Simulation summary

SbSBr (space group C2/m), at 4 GPa
functional: r2SCAN+rVV10
atomic volume: 24.1 Å³/atom
experiment: SbSBr (Pnma) at ambient pressure: volume 26.18 Å³/atom (diffraction)

NaS (space group C2/m)
functional: B1WC
computed E_g: 2.50 eV

TlPS2Se2 (space group P1), lattice fixed to that of InPS2Se2
functional: LDA
computed E_g: 0.72 eV

MgSiO3 (space group R32), at 2 GPa
functional: r²SCAN
atomic volume: 8.6 Å³/atom
experiment: MgSiO3 (Pbca) at ambient pressure: volume 10.39 Å³/atom (diffraction)

W3MoSe4Te4 (space group Pmm2)
functional: r2SCAN+rVV10
lattice parameter along the a axis: 3.423 angstrom
cell length b: 13.85 angstrom
lattice parameter c: 5.918 angstrom
mass density: 8.722 g/cm³
mean nearest-neighbour (NN) spacing: 2.592 angstrom

Ti3Au (space group P4/mmm)
functional: PET-OMAD-S (machine-learned potential)
remark: without LO-TO splitting
ω_max(Γ): 260 cm^-1

Mg4NiRh (space group Cmmm)
functional: GGA-PBEsol
remark: without LO-TO splitting
ω_max(Γ): 313 cm^-1

Bi2OS2 (space group Ibam), +4.5% shear strain between [100] and [001]
functional: HSE
computed E_g: 2.11 eV
experiment: unstrained Bi2OS2 (tetragonal layered, CeOBiS2 type, P4/nmm): band gap 0.99 eV (powder, diffuse reflectance)

Ca3Zn3BiSb2H3 (space group R3)
functional: r²SCAN
harmonic mean of the directional hole effective masses: 0.155 m₀
ω_max(Γ) of the simulation cell: 1382 cm^-1
mixing energy relative to CaZnSbH and CaZnBiH in the P3m1 structure: 0.869 meV atom⁻¹

Zn2As2O7 (space group C2/m), lattice fixed to that of Mn2As2O7
functional: evGW0@r2SCAN
computed E_g: 4.78 eV

NiAs-type MgTe
functional: HSE
computed min. direct gap: 2.699 eV
experiment: MgTe (F-43m): band gap 3.6 eV

Y3AuZn2 (space group P4/mmm)
functional: MACE-MPA-0 (machine-learned potential)
arithmetic mean of the Voigt and Reuss shear moduli: 32.89 GPa
E_Hill: 84.35 GPa
C11: 99.18 GPa
C12: 49.61 GPa
C13: 47.12 GPa
C33: 95.00 GPa

WMoRu4Rh2 (space group Amm2), on the lattice of WMoRu4Ag2
functional: r²SCAN
electronic density of states near the Fermi level (within about 0.2 eV): 0.656 states/eV per atom

AgCd2InSe4 (space group Cm)
functional: GGA-PBEsol
lowest q = 0 optical phonon frequency ν_opt (minus sign if imaginary): 23.45 cm^-1

Ga4TeS3 (space group P3m1), (0001) in-plane biaxial strain of -0.75%
functional: r2SCAN+rVV10
atomic volume: 23.4 Å³/atom

CoPt3O6 (space group Cmmm), at 2 GPa
functional: HSE
remark: not the ground state
largest O–ligand distance in the first coordination shell: 2.164 angstrom
relative volume change: -0.851 %

ZrRuI6 (space group P31m)
functional: LDA
average electron effective mass: 1.05 m₀

Ta2WMoC4 (space group Pmm2), lattice fixed to that of Ta2WMoN4
functional: r²SCAN
electronic density of states near the Fermi level (within about 0.2 eV): 0.498 states/eV per atom

TaZn2Al (space group P4/mmm)
functional: r2SCAN+SOC
ΔH_f: -0.20 eV per atom

InGa2P2As (space group P1)
functional: GGA-PBEsol
ΔH_f: -0.30 eV per atom

VMoNi10 (space group P-1)
functional: LDA
electronic density of states near the Fermi level (within about 0.4 eV): 1.067 states/eV per atom

Sr2Sn3O8 (space group C2/m)
functional: MACE-MPA-0 (machine-learned potential)
ΔH_f: -2.28 eV per atom

Be3Mn3Se4Te2 (space group P3m1)
functional: GGA-PBEsol
remark: not the ground state
atomic volume: 21.0 Å³/atom

ZrAu2Zn (space group P4/mmm)
functional: HSE
electronic density of states near the Fermi level (within about 0.2 eV): 0.476 states/eV per atom
Fermi-surface average of v_F: 7.316 10⁵ m/s

tetragonal SiS2
functional: LDA
atomic volume: 20.8 Å³/atom
experiment: volume 21.34 Å³/atom (diffraction)

CaMg2VO4 (space group Cmmm)
functional: HISS
remark: not the ground state
atomic volume: 10.6 Å³/atom

Sc6N3SO2 (space group C2/m)
functional: MACE-MPA-0 (machine-learned potential)
B_0: 175 GPa

MgZn3Ge2O8 (space group Cm)
functional: GGA-PBEsol
ΔH_f: -1.70 eV per atom

tetragonal SrZrO3 (space group I4/mcm)
functional: r²SCAN
mass density: 5.412 g/cm³
mean nearest-neighbour (NN) spacing: 2.196 angstrom
lattice parameter along the a axis: 5.771 angstrom
lattice parameter c: 8.358 angstrom
average distance d_avg from Zr to the 6 nearest atoms: 2.093 angstrom
experiment: density 5.3 g/cm³ (tetragonal perovskite, 1173 K, theoretical density), a = 5.85, c = 8.295 Å (tetragonal, high-temperature form, above 900 C)

L12 FePt3, uniaxial strain ε = -1.5% along [110]
functional: AM05
remark: not the ground state
electronic density of states near the Fermi level (within about 0.2 eV): 1.222 states/eV per atom
Fermi-surface average of v_F: 2.927 10⁵ m/s
spin polarisation in the vicinity of the Fermi level: -43.98 %
largest local magnetic moment (spin contribution): 3.219 μB
experiment: unstrained FePt3 (Cu3Au type, Pm-3m): ordered moment 3.3 μB (for Fe, atomically ordered, neutron diffraction)

Sn2Ge2SSe3 (space group R3m)
functional: HSE
ΔH_f: -0.27 eV per atom

ScBiS2 (space group C2/c), under uniaxial strain of -2.4% in the [010] direction, other dimensions fixed
functional: GGA-PBEsol
mean nearest-neighbour (NN) spacing: 2.573 angstrom
distance from bismuth to the closest atom in its first coordination shell: 2.745 angstrom
largest Bi–ligand distance in the first coordination shell: 2.745 angstrom